Simulation summary

compound & symmetry & system & theory & result & lab value \\
\hline
C6H4BrNO & P21, #4 & - & LDA & calculated direct gap Eg,dir 0.581 eV & - \\
keatite (SiO2) & - & -4.5% axial strain in the [110] direction & TASK & calculated direct gap Eg,dir 8.638 eV & unstrained SiO2 (P42/mnm): optical gap 8.75 eV (single crystal, 290 K, optical absorption threshold) \\
AgAlSnSe4 & I-4 & - & SCAN+rVV10 & calculated direct gap Eg,dir 1.504 eV & - \\
ordered ScLiTe1.75Se0.25 & R3m, #160 & - & HSE & calculated direct gap Eg,dir 1.314 eV & - \\
CsRbPtH4 & I-4m2, #119 & uniaxial strain ∥ [100]: +2%, transverse dimensions constant & r2SCAN0 & calculated direct gap Eg,dir 4.577 eV & - \\
Li2SrGeSe4 & I-42m, #121 & - & evGW@r2SCAN & calculated direct gap Eg,dir 3.065 eV & - \\
SrMgZnF6 & P312, #149 & (0001)-plane biaxial strain: -0.5% & DSH & calculated direct gap Eg,dir 11.95 eV & - \\
AlBiSe & Pnma, #62 & - & HSE & calculated direct gap Eg,dir 1.408 eV; median ħω of optical transitions 4.122 eV & - \\
Y3Sc2AlN6 & Pmm2, #25 & - & HSE & calculated direct gap Eg,dir 1.240 eV & - \\
NaGaCr2O8 & C2/m, #12 & +3.6% biaxial strain in (100), no Poisson relaxation & HSE & calculated direct gap Eg,dir 3.731 eV; E_strain 11.74 meV per atom; average in-plane stress (tensile positive) 3.695 GPa & - \\
delafossite ScCuO2 & R-3m, #166 & (0001)-plane biaxial strain: +3% & B1WC & calculated direct gap Eg,dir 3.671 eV & unstrained ScCuO2 (3-layer polytype, R-3m): optical gap 3.88 eV (powder, UV-vis absorption spectra) \\
Cd3STe2 & Imm2, #44 & (001)-plane biaxial strain: -3% & DD-RSH-CAM & calculated direct gap Eg,dir 1.369 eV & - \\